Ga2Si2O7 [C2/c]; PW91; calculated bandgap energy: 3.86 eV
Ba2BiTaO6 [R-3], -3% biaxial strain in the (10-10) plane; PBE0@PBE; calculated bandgap energy: 3.82 eV [experiment: Ba2BiTaO6 (R-3): band gap = 3.2 eV (film, 40 nm, optical absorption)]
ordered Sn₀.₅Si₀.₅O₂ [Cmmm]; HSE03; calculated bandgap energy: 3.31 eV
cotunnite-type Cl₂Sn [Pnma], +4.5% biaxial strain parallel to (100); vdW-DF; calculated bandgap energy: 3.07 eV [experiment: unstrained Cl2Sn (Pnma): band gap = 3.9 eV (300 K, diffuse reflectance)]
Al₆CoPt₃ [P3m1]; r2SCAN; calculated bandgap energy: 0.00 eV
anatase-type O₂Zr; LDA; calculated bandgap energy: 3.91 eV [experiment: O2Zr (phase not stated): band gap = 5.7 eV (approximate)]
BiIS [Pnma], in the unit cell of BiSBr; LDA; calculated bandgap energy: 1.50 eV [experiment: unstrained BiIS (Pnma): band gap = 1.63 eV (band-edge photoluminescence peak at room temperature)]
CoHfPt₂Si₄ [Pm], in the unit cell of HfCoNi₂Si₄; PBE; calculated bandgap energy: 0.00 eV
AlCuIr [P3m1], external pressure of 9 GPa; r2SCAN; calculated bandgap energy: 0.00 eV
CuGaSSe [Pmm2], in the unit cell of CuInSSe; HSE03; calculated bandgap energy: 0.61 eV [experiment: unstrained CuGaSSe (I-42d): optical gap = 1.92 eV (absorption)]
CoNi₂Pd [P6̄m2]; vdW-DF; calculated bandgap energy: 0.00 eV
As2Sb2SeTe5 [Pm]; LDA (remark: doubtful: the k-points may have missed a band edge, or a crossing of bands); calculated bandgap energy: 0.17 eV
Cu₂OS [P2₁/m], in the unit cell of Fe₂OS; PBE; calculated bandgap energy: 0.00 eV
ordered Hf₀.₅Zr₀.₅O₂ [Pc], external pressure of 4 GPa; HSE06@PBE; calculated bandgap energy: 5.83 eV
Al4PAs3 [Amm2], -2.4% biaxial strain in the (001) plane; PBEsol; calculated bandgap energy: 0.97 eV
GeN₄Si₂ [P2₁/m], +0.8% biaxial strain parallel to (001); PBEsol+D3(BJ); calculated bandgap energy: 3.37 eV
Pb₇SeTe₆ [C2/m]; r2SCAN; calculated bandgap energy: 0.89 eV
ZrTa7C8 [I4/mmm], +2.4% biaxial strain in the (001) plane; WC; calculated bandgap energy: 0.00 eV
BiO₄Ta [C2/c]; PBEsol; calculated bandgap energy: 3.00 eV [experiment: BiO4Ta (phase not stated): band gap = 2.6 eV]
Na₄O₄Ru [I4/m]; revPBE; calculated bandgap energy: 0.22 eV
SiSn₂ [Imma], uniaxially strained by +1% along [010], zero transverse strain; PBE; calculated bandgap energy: 0.00 eV
cubic BiK₃ [Fm3̄m]; GLLB-SC; calculated bandgap energy: 1.85 eV
AsO₃Tl₃ [R3m]; PBEsol; calculated bandgap energy: 1.18 eV
Zr2CSn MAX phase [P63/mmc], +1.5% biaxial strain in the (0001) plane, other dimensions held; r2SCAN; calculated bandgap energy: 0.00 eV
AgAsHgS₃ [Cc], ε_biax = +1% in the (001) plane, all other strains zero; PBE+D3(BJ); calculated bandgap energy: 1.19 eV [experiment: unstrained AgAsHgS3 (Cc): band gap = 1.9 eV (powder)]
GaAl2N3 [P3m1], +3% uniaxial strain along [0001]; PBE; calculated bandgap energy: 2.45 eV [experiment: GaAl2N3 (alloy, P63mc): band gap = 4.87 eV (film, optical transmittance and reflectance)]
InN₃ScY [P3̄m1], ordered P3̄m1 structure with 33% unlike-atom pairs; revPBE; calculated bandgap energy: 1.21 eV
Al₄As₅Ga₂P [Cm]; PBEsol; calculated bandgap energy: 1.04 eV
ordered Mg₀.₇₅Zn₀.₂₅O [Cmmm], -0.8% axial strain in the [010] direction; GW (G₀W₀@PBE); calculated bandgap energy: 5.29 eV
Al₂LaO₆Y [I4̄2m]; HSE06@PBE; calculated bandgap energy: 5.46 eV
Ca2NiWO6 [Fm-3m]; HSE06; calculated bandgap energy: 3.44 eV
In₉La₂Mg [P3̄m1], ε_biax = +3% in the (0001) plane, all other strains zero; r2SCAN+rVV10; calculated bandgap energy: 0.00 eV